Compound  Symmetry  System  Functional  Remark  Valence band maximum below the vacuum level [eV]  experiment
orthorhombic Zn$_2$MnN$_3$  Cmc2$_1$, no. 36  (100) surface, film 4.7 angstroms in thickness  r2SCAN+rVV10  not the ground state  4.45  -
half-Heusler IrZrAs  -  (110) surface, film 4.3 angstroms in thickness  HSE06  -  3.84  -
tetragonal ordered GaP$_{0.8}$As$_{0.2}$  I$\bar{4}$m2, no. 119  (100) surface, film 5.8 angstroms in thickness  PBEsol  -  5.24  -
monoclinic Pt$_2$ZrSe$_5$Te  Cm, no. 8  nanosheet, 1-layer  r2SCAN+D3(BJ)  doubtful  5.37  -
MgSnZn2O4  Cm  (010) surface, 8.4 Å film  r2SCAN  doubtful: the cells may differ in a second way, such as a distortion that only some of them made, so their differences needn't come from the stated change  4.30  -
tetragonal lithium gallium oxide (LiGaO$_2$)  I$\bar{4}$2d, no. 122  (110) surface, film 4.7 angstroms in thickness  r2SCAN  -  6.12  -
tetragonal zirconium orthogermanate (ZrGeO$_4$)  I4$_1$/a, no. 88  (101) surface, film 4.4 angstroms in thickness  LDA  -  7.12  -
ε-indium sulphide  -  (10$\bar{1}$0) surface, film 3.8 angstroms in thickness  HSE06  -  7.09  -
monoclinic PtBa$_2$As$_2$  C2/m, no. 12  (010) surface, film 4.3 angstroms in thickness  WC  -  1.99  -
rhombohedral ordered Ga$_{0.6}$Al$_{0.4}$P$_{0.6}$Sb$_{0.4}$  R3m, no. 160  (11$\bar{2}$0) surface, film 8.1 angstroms in thickness  HSE06  -  5.40  -
orthorhombic dicopper tin trisulfide (Cu$_2$SnS$_3$)  Imm2, no. 44  (010) surface, film 5.7 angstroms in thickness  LDA  -  5.40  Cu2SnS3 (Cc): ionisation energy 5.18 eV (powder, photoemission yield spectroscopy)
monoclinic TiKPSe$_5$  C2/m, no. 12  (001) surface, film 13.1 angstroms in thickness  HSE06  -  6.10  -
AlNaP$_2$Se$_6$  -  neutral vacancy on the aluminum sublattice in a sheet, simulation box of 40 atoms  HISS  -  6.39  -
orthorhombic Sn$_2$PbS$_2$Se  Cmc2$_1$, no. 36  (001) surface, film 8.8 angstroms in thickness  LDA  -  4.95  -
monoclinic PaCs$_2$F$_7$  C2/c, no. 15  (001) surface, film 3.5 angstroms in thickness  PBEsol  -  7.53  -
AlMn$_2$O$_6$  -  (10$\bar{1}$0)-oriented slab, thickness t ≈ 8 Å (ordered-cell indices)  HSE06  -  6.73  -
trigonal cobalt dibromide (CoBr$_2$)  P$\bar{3}$m1, no. 164  nanosheet, 1-layer  mTASK  -  6.63  -
YFBr$_2$  -  neutral vacancy on the fluorine sublattice in a sheet, simulation box of 36 atoms  HSE06  -  4.64  -
InGa5Te3Se3  -  sheet  PBEsol+D3  doubtful  5.28  -
KCuO2  -  (100) film, about 9 Å thick, with Rb for the outermost K  HSE06  -  4.68  -
tetragonal In$_2$Sc$_2$YN$_5$  I4/mmm, no. 139  (110) surface, film 9.3 angstroms in thickness  r2SCAN  -  3.89  -
monoclinic HgK$_2$Te$_2$  C2/m, no. 12  (010) surface, film 3.5 angstroms in thickness  HSE06  -  4.96  -
orthorhombic BaSeS  Cmcm, no. 63  nanosheet, 1-layer  optB86b-vdW  -  4.85  -
BaCaS2  P63/mmc  (11-20) surface, 10.4 Å film  r2SCAN  -  4.01  -
CuGe3As4  Pmn21  (110) surface, 10.4 Å film  LDA  -  4.67  -
monoclinic scandium sesquisulfide (Sc$_2$S$_3$)  C2/c, no. 15  (010) surface, film 5.4 angstroms in thickness  r2SCAN+D3(BJ)  -  5.81  -
trigonal IrNaRb$_2$Br$_6$  P$\bar{3}$m1, no. 164  (10$\bar{1}$0) surface, film 6.4 angstroms in thickness  PBEsol  -  4.79  -
monoclinic AlGaS$_2$Se  Cm, no. 8  (010) surface, film 9.3 angstroms in thickness  HSE06  doubtful: the cells may differ in a second way, such as a distortion that only some of them made, so their differences needn't come from the stated change  6.83  -
orthorhombic Cd$_2$MgSe$_3$  Imm2, no. 44  (010) surface, film 12.8 angstroms in thickness  r2SCAN  -  6.29  -
hexagonal SnCdS$_2$  P6$_3$mc, no. 186  (10$\bar{1}$0) surface, film 14.1 angstroms in thickness  r2SCAN  doubtful: the cells may differ in a second way, such as a distortion that only some of them made, so their differences needn't come from the stated change  5.10  -
trigonal CoLiNa$_2$H$_6$  P$\bar{3}$m1, no. 164  (11$\bar{2}$0) surface, film 10.0 angstroms in thickness  r2SCAN  -  4.48  -
6H-lead diiodide  -  nanosheet, 1-layer  LDA  -  6.57  -